GaNbO₄ in I4̄, tetragonal
functional: TASK
calculated band gap: 6.32 eV

Ta2W2MoN5 in P3m1, +2.4% uniaxial strain along [0001]
functional: DFT-r2SCAN
calculated band gap: 0.00 eV

SnO in Pmn2₁, orthorhombic, (001) in-plane biaxial strain of +2%
functional: DFT (LDA)
remark: doubtful: it relaxed to a cell whose proportions differ from the given one's by over 8%
calculated band gap: 1.23 eV
experiment: unstrained SnO (P4/nmm): band gap 0.7 eV

B20 NiSi in P213, -1.2% uniaxial strain along [001]
functional: DFT-HSE06
calculated band gap: 0.00 eV
experiment: unstrained NiSi (Pnma): band gap 0 eV (a metal, no gap)

LiHgBr3 in C2/m, -1% biaxial strain in the (001) plane
functional: PBEsol+D3(BJ)
calculated band gap: 1.81 eV

Cu3AlNi2 in P3m1
functional: HISS
calculated band gap: 0.00 eV

Ga₄PAs₂Sb in P4̄m2, tetragonal
functional: optB88-vdW
calculated band gap: 0.00 eV

WRuCoIr in Pmmm, orthorhombic
functional: DFT-r2SCAN
calculated band gap: 0.00 eV

AgSnCl3 in P1
functional: DFT-HSE06
calculated band gap: 3.89 eV

MgCdS₂ in P4̄m2, tetragonal
functional: DD-r2SCANH
calculated band gap: 3.95 eV

BaCaBi₂O₄I₂ in Amm2, orthorhombic
functional: DFT-HSE06
calculated band gap: 3.83 eV

monoclinic HfO2 in P21/c, +2% biaxial strain in the (010) plane
functional: DD-PBE0
calculated band gap: 6.11 eV
experiment: unstrained HfO2 (monoclinic, P21/c): band gap 6.0 eV (approximate)

TiMnNiAl in F-43m
functional: PBEsol+DMFT
calculated band gap: 0.00 eV

LiGaSTe in Cc
functional: DFT-PBEsol
calculated band gap: 2.09 eV

CdZnS₂ in P3m1, trigonal
functional: HISS
calculated band gap: 2.83 eV

Sb₄AlN₅ in R3m, rhombohedral
functional: DFT-HSE06
calculated band gap: 0.43 eV

LaAg₂Au₂ in Immm, orthorhombic
functional: DFT-HSE06
calculated band gap: 0.00 eV

GeSi₇ in Pmm2, orthorhombic
functional: DFT-HSE06
calculated band gap: 1.10 eV

CdInAlSe3Te in P1
functional: DFT-HSE06
calculated band gap: 2.13 eV

RbKZrF6 in P312
functional: PBE0+SOC
calculated band gap: 9.81 eV

In₂GaN₃ in P3̄m1, trigonal, -1.5% [0001] uniaxial strain
functional: QSGW
calculated band gap: 1.79 eV

Cd2SnS2Te in P3m1, on the lattice of Pb2SnS2Te
functional: HLE17
calculated band gap: 0.44 eV

MgAl₂TiO₆ in R3, rhombohedral, -3.6% [0001] uniaxial strain
functional: AM05
calculated band gap: 3.35 eV

InGaZnO₄ in R3m, rhombohedral, +2% equibiaxial strain in (0001), other strain components zero
functional: PBEsol+D3(BJ)
calculated band gap: 1.07 eV
experiment: unstrained InGaZnO4 (R-3m): band gap 3.5 eV (single crystal)